{"compound": "PtSb", "system": "(10-10) film, ~11 Å thick, outermost Sb replaced by Sn", "method": "revPBE", "DOS within ~0.2 eV of E_F [states/eV per atom]": 0.485}
{"compound": "HfGeTe₄(110)", "space_group": "#36", "system": "slab thickness = 11.5 Å", "method": "PBE0@PBE", "theoretical E_gap [eV]": 1.58, "measured": "bulk HfGeTe4 (Cmc21): optical gap = 0.6 eV (assuming an indirect gap, at room temperature, from a Tauc plot of absorption)"}
{"compound": "ZrSn₂Se₆", "system": "sheet", "method": "DFT-r2SCAN", "electron affinity (EA) [eV]": 5.61}
{"compound": "VSnSe3S", "system": "sheet", "method": "DFT-PBEsol", "spin polarisation near the Fermi level [%]": 21.38, "largest local magnetic moment (spin contribution) [μB]": 0.451}
{"compound": "zincblende CuBr", "system": "Ni atom occupying a Cu lattice site (Ni_Cu), 1/16 substitution", "method": "optB88-vdW", "remark": "doubtful: it includes the strain energy of another functional's geometry", "substitution energy E_sub [eV]": 1.22}
{"compound": "YSc4N5", "space_group": "C2/m", "system": "(100) surface, 13.9 Å film", "method": "DFT-PBEsol", "avg. NN distance r_NN [Å]": 2.143, "separation of the film's two opposite outermost atomic planes [Å]": 12.50, "min. internuclear distance [Å]": 2.007}
{"compound": "ordered Hg₀.₅Zn₀.₅S", "space_group": "#156", "method": "RPBE", "remark": "doubtful: it includes the strain energy of another functional's geometry", "E_form [eV/atom]": -0.33}
{"compound": "HfS₃", "space_group": "#11", "system": "sheet, thickness 1 layer", "method": "HSE06@PBE", "electron affinity (EA) [eV]": 4.43}
{"compound": "MgO", "space_group": "Fm-3m", "system": "(001) surface, 4.2 Å film", "method": "DFT-HSE06", "theoretical E_gap [eV]": 4.74, "measured": "bulk MgO (Fm-3m): band gap = 7.77 eV"}
{"compound": "β-quartz BeF₂(101̄1)", "system": "slab thickness = 6.6 Å", "method": "DFT-PBEsol", "VBM depth below vacuum [eV]": 9.38}
{"compound": "ThCr2Si2-type BaRh₂As₂(101)", "system": "slab thickness = 11.5 Å", "method": "PET-OMAD-S (machine-learned potential)", "surface formation energy [J m-2]": 0.93}
{"compound": "HfTa3C4", "space_group": "Pm-3m", "system": "O substituting for C (next to 2 Hf and 4 Ta), 1 in 16", "method": "r2SCAN+D3(BJ)-ATM", "remark": "doubtful", "substitution energy E_sub [eV]": -3.01}